Computed values

crystal	symmetry	case	theory	remark	result	measured
Ce$_3$Ga	Pm$\bar{3}$m	-	DFT (PBE)	-	density of states within about 0.2 eV of the Fermi level 2.955 states/eV per atom; mean Fermi velocity 1.479 10⁵ m/s	-
Pd$_3$Ni$_3$GeSi$_2$	P$\bar{6}$	ε$_{biax}$ = -1% in the (0001) plane	DFT (PBE)	-	density of states within about 0.2 eV of the Fermi level 0.255 states/eV per atom	-
Ga2CuIn	P4/mmm	-	DFT (PBE)	-	density of states within about 0.2 eV of the Fermi level 0.416 states/eV per atom; mean Fermi velocity 12.03 10⁵ m/s	-
FePtPd$_3$Ni$_3$	P$\bar{4}$m2	-	DFT (LDA)	-	density of states within about 0.2 eV of the Fermi level 1.320 states/eV per atom; spin polarisation near the Fermi level -66.30 %; largest spin moment on one atom 3.174 μB	-
InNiSb2	P-4m2	-	DFT (PBEsol)	-	density of states within about 0.2 eV of the Fermi level 0.451 states/eV per atom; mean Fermi velocity 5.189 10⁵ m/s; shear modulus (Hill average) 7.39 GPa; Young's modulus (Hill average) 21.21 GPa; elastic constant C11 101.5 GPa; elastic constant C12 58.77 GPa	-
PbSrNb2O6	P4/mmm	-	DFT (PBE)	-	density of states within about 0.2 eV of the Fermi level 0.323 states/eV per atom	-
Tc2Al	I4/mmm	-	DFT (LDA)	-	density of states within about 0.2 eV of the Fermi level 0.540 states/eV per atom; mean Fermi velocity 4.380 10⁵ m/s	-
LaAl$_4$	I4/mmm	-	DFT (r2SCAN)	-	density of states within about 0.2 eV of the Fermi level 0.483 states/eV per atom; melting point 1400 K	melting point 1222 °C, or 1495 K (β, incongruent)
copper	-	-	DFT (r2SCAN)	-	density of states within about 0.2 eV of the Fermi level 0.283 states/eV per atom; mean Fermi velocity 11.54 10⁵ m/s	-
BPTe$_4$	I222	-	PBEsol+D3	-	density of states within about 0.2 eV of the Fermi level 0.296 states/eV per atom	-
ZnCu$_2$	I4/mmm	-	revPBE	-	density of states within about 0.2 eV of the Fermi level 0.304 states/eV per atom; mean Fermi velocity 10.79 10⁵ m/s	-
WPtPd	Imm2	ε$_{biax}$ = -2.4% in the (001) plane	DFT (PBEsol)	-	density of states within about 0.2 eV of the Fermi level 0.547 states/eV per atom; mean Fermi velocity 5.191 10⁵ m/s; energy relative to the unstrained cell 32.53 meV/atom; mean in-plane stress, positive in tension -15.18 GPa	-
PtRu$_3$	R$\bar{3}$m	-	DFT (PBEsol)	-	density of states within about 0.2 eV of the Fermi level 1.000 states/eV per atom; mean Fermi velocity 5.165 10⁵ m/s	-
L12 Fe$_3$Pt	Pm$\bar{3}$m	-	DFT (PBEsol)	-	density of states within about 0.2 eV of the Fermi level 1.158 states/eV per atom; mean Fermi velocity 3.181 10⁵ m/s; spin polarisation near the Fermi level -36.70 %; shear modulus (Hill average) 59.77 GPa; Young's modulus (Hill average) 162.5 GPa; elastic constant C11 225.6 GPa	-
LaB$_3$C$_3$	R3m	-	DFT (PBEsol)	-	density of states within about 0.2 eV of the Fermi level 0.219 states/eV per atom	-
fluorite-type cobalt disilicide	-	at a pressure of 4 GPa	DFT (r2SCAN)	-	density of states within about 0.2 eV of the Fermi level 0.314 states/eV per atom; mean Fermi velocity 7.981 10⁵ m/s; melting point 1995 K	CoSi2 (Fm-3m) at ambient pressure: melting point 1599 K
Co$_2$Pd	I4/mmm	-	DFT (PBE)	-	density of states within about 0.2 eV of the Fermi level 0.908 states/eV per atom; mean Fermi velocity 3.607 10⁵ m/s; spin polarisation near the Fermi level -64.01 %; largest spin moment on one atom 1.778 μB; Drude plasma energy (mean over directions) 6.207 eV; Drude plasma energy (in the basal plane) 6.601 eV	-
RhHgPb4	I422	-	DFT (r2SCAN)	-	density of states within about 0.2 eV of the Fermi level 0.554 states/eV per atom	-
NbMoSe$_3$Te	P3m1	-	DFT (LDA)	-	density of states within about 0.2 eV of the Fermi level 0.697 states/eV per atom	-
indium monosulfide	Pm$\bar{3}$m	-	rSCAN	-	density of states within about 0.2 eV of the Fermi level 0.236 states/eV per atom; mean Fermi velocity 11.21 10⁵ m/s	-
PdCo$_3$	Fm$\bar{3}$m	-	DFT (PBE)	-	density of states within about 0.2 eV of the Fermi level 1.030 states/eV per atom; mean Fermi velocity 2.911 10⁵ m/s; spin polarisation near the Fermi level -73.50 %; largest spin moment on one atom 1.909 μB	-
CdIn$_2$SnO$_6$	P$\bar{6}$m2	-	DFT (PBEsol)	-	density of states within about 0.2 eV of the Fermi level 0.102 states/eV per atom	-
MgCd$_2$CuO$_4$	P3m1	-	DFT (PBE)	-	density of states within about 0.2 eV of the Fermi level 0.458 states/eV per atom; spin polarisation near the Fermi level -57.50 %; largest spin moment on one atom 0.371 μB	-
Hf$_3$Nb$_2$C$_5$	R$\bar{3}$m	-	DFT (LDA)	-	density of states within about 0.2 eV of the Fermi level 0.246 states/eV per atom	-
Ti$_5$Al$_2$C$_3$ MAX phase	-	ε$_{biax}$ = +1% in the (10$\bar{1}$0) plane	DFT (LDA)	-	density of states within about 0.2 eV of the Fermi level 0.336 states/eV per atom	-
Li3Ga2	R-3m	-	DFT (PBE)	-	density of states within about 0.2 eV of the Fermi level 0.191 states/eV per atom	-
FePtPdNi	Pmmm	-4.5% biaxial strain in the (010) plane	DFT (PBEsol)	-	density of states within about 0.2 eV of the Fermi level 0.969 states/eV per atom; mean Fermi velocity 2.992 10⁵ m/s; spin polarisation near the Fermi level -52.49 %; largest spin moment on one atom 3.078 μB; mean in-plane stress, positive in tension -16.42 GPa	-
TiMoCo$_6$	P$\bar{6}$m2	+2.4% (0001) biaxial strain, out-of-plane dimension fixed	DFT (LDA)	-	density of states within about 0.2 eV of the Fermi level 1.097 states/eV per atom	-
CaCu5-type lanthanum pentanickel	-	ε$_{biax}$ = -0.5% in the (0001) plane	DFT (LDA)	-	density of states within about 0.2 eV of the Fermi level 0.988 states/eV per atom; spin polarisation near the Fermi level -23.84 %; largest spin moment on one atom 0.287 μB; energy relative to the unstrained cell 0.540 meV/atom; mean in-plane stress, positive in tension -1.481 GPa	-
PtVCSn	P3m1	at a pressure of 12 GPa	TPSS	-	density of states within about 0.2 eV of the Fermi level 0.566 states/eV per atom	-
RhCu2	I4/mmm	-	DFT (PBE)	-	density of states within about 0.2 eV of the Fermi level 1.045 states/eV per atom; mean Fermi velocity 3.213 10⁵ m/s; spin polarisation near the Fermi level -11.48 %	-
CaPt$_2$Cd	Fm$\bar{3}$m	-	DFT (PBEsol)	doubtful	density of states within about 0.2 eV of the Fermi level 0.425 states/eV per atom	-